DFT results

MgSc4C2S (space group P-6m2)
functional: optB86b-vdW
DOS within ~0.4 eV of E<sub>F</sub>: 0.516 states/eV per atom

NaRhS2 (space group P-3m1), (11-20) surface, 10.8 Å film
functional: WC
computed bandgap: 0.28 eV

Cd<sub>2</sub>Zn<sub>3</sub>S<sub>2</sub>Se<sub>3</sub> (space group R3m)
functional: DFT (PBEsol)
E<sub>f</sub>: -0.65 eV atom⁻¹

Cr-Pd-Au compound CrPd<sub>3</sub>Au<sub>2</sub> (space group C2/m), Mo<sub>Cr</sub> center, 1 in 6
functional: DFT (PBEsol)
remark: not the ground state; doubtful
substitution energy E<sub>sub</sub>: -0.15 eV

lanthanum cobalt carbide LaCoC (space group P4<sub>2</sub>/mmc), C<sub>Co</sub><sup>×</sup> center, 24-atom cell
functional: PBEsol+DMFT
highest long-lived on-site d-electron moment in the paramagnetic (PM) phase: 1.409 Bohr magnetons
largest instantaneous d-shell magnetic moment: 1.749 Bohr magnetons

α-CaB<sub>2</sub>H<sub>8</sub> (space group Fddd), Vac<sub>H</sub><sup>×</sup> center (site 1 of 2), 44-atom cell
functional: HSE06 hybrid DFT
computed maximum bandgap in the neighbourhood of the Fermi energy: 2.930 eV
computed energy of the lowest unoccupied state relative to the highest occupied state: 2.582 eV
cell spin magnetic moment: 1 Bohr magnetons

B<sub>4</sub>As<sub>3</sub>P (space group P-43m)
functional: r2SCAN meta-GGA
atomic volume: 13.2 Å³ per atom

niobium iridium silicide Nb<sub>2</sub>IrSi<sub>2</sub> (space group P4/mbm), (100) facet, 12.2 Å film
functional: HSE06 hybrid DFT
remark: doubtful
computed bandgap: 0.20 eV

indium gallium platinum oxide In<sub>6</sub>Ga<sub>2</sub>PtO<sub>8</sub> (space group Fm-3m), Pb<sub>Ga</sub> center, 1 in 4
functional: r2SCAN+rVV10
cell spin magnetic moment: 1 Bohr magnetons
maximum local spin moment: 0.043 Bohr magnetons

AgSi<sub>2</sub>P<sub>3</sub> (space group Cm)
functional: r2SCANh
atomic volume: 19.3 Å³ per atom

Mn-Fe-Co compound Mn<sub>3</sub>Fe<sub>4</sub>Co (space group Pmm2)
functional: r2SCAN meta-GGA
remark: doubtful: the cell isn't fully relaxed
atomic volume: 12.6 Å³ per atom

rhombohedral perovskite lanthanum aluminate, Ta<sub>Al</sub> center, 1 in 8
functional: DFT (PBEsol)
remark: doubtful: differences from other cells or methods may come from unequal k-meshes, smearings or other settings
maximum local spin moment: 0.580 Bohr magnetons

La<sub>4</sub>GeP<sub>2</sub>Se (space group P2/m)
functional: DFT (PBEsol)
DOS within ~0.4 eV of E<sub>F</sub>: 0.343 states/eV per atom

gold indium antimonide Au<sub>4</sub>In<sub>2</sub>Sb (space group R-3m)
functional: r2SCAN meta-GGA
cell length a: 3.775 Å
c: 37.84 Å
ρ: 12.15 g/cm^3
average nearest-neighbor distance: 2.819 Å
minimum atomic pair distance r<sub>min</sub>: 2.798 Å

rubidium indium bismuth bromide Rb<sub>2</sub>InBiBr<sub>6</sub> (space group R3), Sr<sub>Rb</sub> center (site 1 of 2), 1 in 6
functional: r2SCAN meta-GGA
cell spin magnetic moment: 1 Bohr magnetons
maximum local spin moment: 0.387 Bohr magnetons

antimony sulfoiodide (SbSI) (space group C2/m), Te<sub>I</sub> center, 1 in 12
functional: r2SCAN+rVV10
computed maximum bandgap in the neighbourhood of the Fermi energy: 1.105 eV
computed energy of the lowest unoccupied state relative to the highest occupied state: 0.053 eV
observed: undoped SbSI (Pnma): band gap 1.9 eV (powder, room-temperature diffuse reflectance)

Fe-Pt-Pd-Ni compound Fe<sub>5</sub>Pt<sub>2</sub>PdNi<sub>2</sub> (space group Pmmm), (110) facet, 8.5 Å film
functional: HSE06 hybrid DFT
computed bandgap: 0.00 eV

boron monoselenide (BSe) (space group R3m), 2D form, 1 layer
functional: HSE06+D3
cleavage energy: 0.22 J/m²

PtRhNiAl3 (space group I4/mmm)
functional: DFT (PBEsol)
DOS within ~0.4 eV of E<sub>F</sub>: 0.378 states/eV per atom
Hill shear modulus: 81.44 GPa
Young's modulus (Voigt–Reuss–Hill average): 214.6 GPa
Γ-point frequency of the computational cell's topmost phonon branch: 361.2 cm⁻¹
polycrystalline Poisson's ratio ν (Hill average): 0.318
v<sub>L</sub> (polycrystal): 5.731 km s⁻¹

Sc<sub>4</sub>Ga<sub>2</sub>CN (space group P-3m1), Ga<sub>Sc</sub><sup>×</sup> center (next to 3 C), 32-atom cell
functional: HSE06 hybrid DFT
DOS within ~0.4 eV of E<sub>F</sub>: 0.306 states/eV per atom

hexagonal indium nitride, Sb<sub>N</sub> center, 1 in 18
functional: DFT (PBEsol)
substitution energy E<sub>sub</sub>: 2.61 eV

Pb3CdS4 (space group Pm-3m)
functional: r2SCAN meta-GGA
DOS within ~0.4 eV of E<sub>F</sub>: 0.107 states/eV per atom

Y<sub>4</sub>CN (space group Imma)
functional: DFT (PBEsol)
DOS within ~0.4 eV of E<sub>F</sub>: 0.881 states/eV per atom
Hill shear modulus: 43.29 GPa
Young's modulus (Voigt–Reuss–Hill average): 109.6 GPa
polycrystalline Poisson's ratio ν (Hill average): 0.266
v<sub>L</sub> (polycrystal): 5.205 km s⁻¹
transverse acoustic velocity v<sub>T</sub> in polycrystalline form: 2.939 km s⁻¹

Sr-Pd-Ga compound Sr<sub>2</sub>Pd<sub>2</sub>Ga (space group Immm), (100) facet, 6.5 Å film
functional: r2SCAN meta-GGA
average nearest-neighbor distance: 2.749 Å
z<sub>max</sub> − z<sub>min</sub> of the slab's atomic positions: 4.712 Å
minimum atomic pair distance r<sub>min</sub>: 2.470 Å